Computed values

According to DFT-PBEsol, Cl8HfTh (space group I-4m2, tetragonal) has a minimum optical phonon frequency ω_min at the Γ point (imaginary modes negative) of 31.13 1/cm.
According to DFT (r2SCAN), Bi3Cs3S5Se (space group Cm, monoclinic) has a ΔE_f of -0.9 eV atom⁻¹.
At the PBEsol+D3 level, B2GaN2P (space group I-4m2, tetragonal) shows a V/N of 10 A^3/atom.
At the DFT-PBEsol level, MoPt5 (space group P-62m) shows a c33 of 449.8 GPa, a c44 of 43.22 GPa, a Drude plasma energy ħω_p averaged over directions of 3.960 eV, a ħω_p,ab of 4.359 eV, an intraband plasma frequency ω_p (E ∥ c) of 3.008 eV and a direction-averaged ρλ of 9.460 10⁻¹⁶ Ω m².
According to PET-OMat-S (machine-learned potential), C4Ca3Co (space group C2/m, monoclinic) (remark: doubtful: it relaxed to a cell whose proportions differ from the given one's by over 8%) has a ΔE_f of -0.1 eV atom⁻¹.
At the HISS level, AuLa2LiO2Te2 (space group P-4m2, tetragonal) shows a minimum optical phonon frequency ω_min at the Γ point (imaginary modes negative) of 36.07 1/cm.
According to DFT-PBEsol, Cl5Na2Sc (space group P4/mmm, tetragonal) (remark: without LO-TO splitting) has a highest Γ-point phonon frequency of 383 1/cm.
According to N12, Ga2OTi6 (space group P-3m1, trigonal) has a ΔE_f of -1.0 eV atom⁻¹.
At the DFT (r2SCAN) level, GaNbPt (space group F-43m, cubic) (+2% strain along the [001] axis, no transverse cell relaxation) shows an E(ε) − E(0) of 5.139 meV/atom and a uniaxial normal stress (compression negative) of 4.741 GPa.
Measurements on unstrained BaF6Zr (Cmme) find a volume of 15.02 Å³/atom (293 K, diffraction). According to hybrid DFT (HSE06), beta-BaF6Zr (+3% isotropic strain within the (001) plane) has a V/N of 16 A^3/atom.
According to hybrid DFT (HSE06), Ag2BaGeSSe3 (space group P1, triclinic) (-2% uniaxial strain parallel to [100]) has a V/N of 26 A^3/atom.
At the hybrid DFT (HSE06) level, SrCl4 (space group P-1) shows a calculated band-gap energy of 4.1 eV.
According to WC, CsNa2O6RbTi2 (space group Amm2, orthorhombic) has a calculated band-gap energy of 3.5 eV.
At the DFT-PBEsol level, CdMg3S2Te2 (space group Pm, monoclinic) (+1.5% isotropic strain within the (001) plane) shows an E(ε) − E(0) of 2.953 meV/atom and a mean in-plane stress (negative in compression) of 1.111 GPa.
According to PET-OMat-S (machine-learned potential), S3SeTeZn5 (space group R3m, rhombohedral) has a c44 of 23.85 GPa, a polycrystalline Poisson's ratio ν (Hill average) of 0.295, a longitudinal sound speed in the polycrystalline material of 4.521 km/s, a transverse acoustic velocity v_T in polycrystalline form of 2.439 km/s and a Debye temperature derived from elastic moduli of 286.5 K.
Measurements on Hf3N4 (I-43d) find a volume of 10.75 Å³/atom (diffraction). According to PET-MAD-S 1.6 (machine-learned potential), Hf3N4 (space group C2/m, monoclinic) has a V/N of 13 A^3/atom.
According to DFT-PBEsol, BMg2N3Zn (space group P63/mmc, hexagonal) (remark: doubtful) has an average electronic part of the relative permittivity of 5.001, an average κ_L at 300 K of 27.54 W/m·K, a lattice thermal conductivity κ_⊥ (normal to c) at 300 K of 34.36 W/m·K, a κ_L,c(300 K) of 13.91 W/m·K, an isotopically pure lattice thermal conductivity κ_pure at 300 K, averaged over x, y and z of 29.80 W/m·K and an orientationally averaged refractive index in the long-wavelength limit of 2.236.
According to DFT (r2SCAN), Cd3FeIr2 (space group P4/mmm, tetragonal) (cell parameters taken from FeIr2Al3) has a mean nearest-neighbor separation of 2.531 angstrom and an average distance from the Cd site to its first coordination shell of 2.674 angstrom.
Experimentally, TiAl3 (I4/mmm) has a Poisson's ratio of 0.196 (ultrasonic pulse echo) and a Debye temperature of 681 K (single crystal, 295 K, from elastic constants, ultrasonic velocities). According to DFT-PBEsol, L12 TiAl3 (space group Pm-3m) has a polycrystalline Poisson's ratio ν (Hill average) of 0.227, a longitudinal sound speed in the polycrystalline material of 7.801 km/s, a transverse acoustic velocity v_T in polycrystalline form of 4.634 km/s and a Debye temperature derived from elastic moduli of 614.0 K.
At the DFT-PBEsol level, KAgF6 (space group R-3m) (at 1.5 GPa) shows a calculated E_g^dir of 1.378 eV.
According to DFT (LDA), alpha-SSn (space group Pnma, orthorhombic) (+3% isotropic strain within the (001) plane) has an E(ε) − E(0) of 7.127 meV/atom and a mean in-plane stress (negative in compression) of 1.587 GPa.
At the hybrid DFT (HSE06) level, Mg3HfZrTiN6 (space group C2) shows a calculated band-gap energy of 1.8 eV.
According to mBEEF, ScRhPtPd (space group Pmmm) has a mean density of states in a window of roughly ±0.2 eV centred on E_F of 0.902 states/eV per atom and an avg. Fermi velocity v_F of 3.955 10⁵ m/s.
According to DFT (LDA), CdK2S4Sn (space group I-4, tetragonal) has a ΔE_f of -0.9 eV atom⁻¹.
According to DFT (r2SCAN), Cs2F6Pb (space group P-3m1, trigonal) has a V/N of 20 A^3/atom.
At the DFT-PBEsol level, Cu2HfZr (space group P4mm, tetragonal) (remark: without LO-TO splitting) shows a highest Γ-point phonon frequency of 206 1/cm.
At the DFT-PBEsol level, AgAl7 (space group P2/m) shows a room-temperature resistivity of 6 uOhm cm.
At the AM05 level, BaCa2Na3P2Sb (space group Amm2, orthorhombic) (remark: doubtful) shows an electron effective mass m* of 0.47 m₀.
According to DFT (r2SCAN), Mg4O7Zn3 (space group I4/mmm, tetragonal) has an electron effective mass m* of 0.39 m₀.
At the PBEsol+D3(BJ) level, La3N2S (space group P-3m1, trigonal) shows a ΔE_f of -1.8 eV atom⁻¹.
At the DFT (r2SCAN) level, NaIn2I3 (space group Immm) shows a hole effective mass (harmonic mean over directions) of 0.464 m₀.
At the r²SCAN-L level, CoGeIrMn (space group F-43m, cubic) (at 9 gigapascals) shows a net magnetization of 1.3 Bohr magnetons per atom.